Simulation summary

| compound | symmetry | system | functional | remark | result | observed |
|---|---|---|---|---|---|---|
| WMo3Se8 | P-6m2 | -3% biaxial strain in the (0001) plane, other dimensions held | MGGAC | - | calculated lowest direct bandgap 1.801 eV | - |
| Sn4Te3SeH4I4 | R3m | - | DFT-HSE06 | - | calculated lowest direct bandgap 0.751 eV | - |
| ordered TiSe0.75S0.25 | C2 | on the lattice of Zr4Se3S | Hartree-Fock | - | calculated lowest direct bandgap 6.957 eV | - |
| Zr2Sn2S5Se3 | P3m1 | - | PBE0-1/3 | - | calculated lowest direct bandgap 3.287 eV | - |
| C6H6N2O2 | Pna21 | at 4 GPa | r2SCAN+D3(BJ)-ATM | doubtful: the cell isn't fully relaxed | calculated lowest direct bandgap 2.900 eV | - |
| 1T-zirconium diselenide | - | - | DFT-HSE06 | - | calculated lowest direct bandgap 1.817 eV | smallest direct gap = 1.61 eV |
| NaMnPO5 | P-1 | +1.5% shear strain between [001] and [010] | DFT-HSE06 | - | calculated lowest direct bandgap 2.426 eV; maximum spin magnetic moment on a single atom 2.748 μ_B | - |
| GeO2 | P21/c | on the lattice of TiO2 | evGW@r2SCAN | - | calculated lowest direct bandgap 3.953 eV | unstrained GeO2 (rutile, P42/mnm): band gap = 4.68 eV |
| NaZnAs | P63/mmc | - | r2SCANh | - | calculated lowest direct bandgap 1.431 eV | - |
| HfTiFe3As2 | R3m | - | DD-PBE0 | - | calculated lowest direct bandgap 1.002 eV; median optical transition energy 2.627 eV | - |
| CdZrN2 | I41/amd | - | DFT (LDA) | - | calculated lowest direct bandgap 1.528 eV | - |
| tetragonal calcium titanate perovskite | - | - | DFT-HSE06 | - | calculated lowest direct bandgap 3.836 eV | CaTiO3 (orthorhombic perovskite, Pnma): smallest direct gap = 3.5 eV (Gamma-Gamma, approximate) |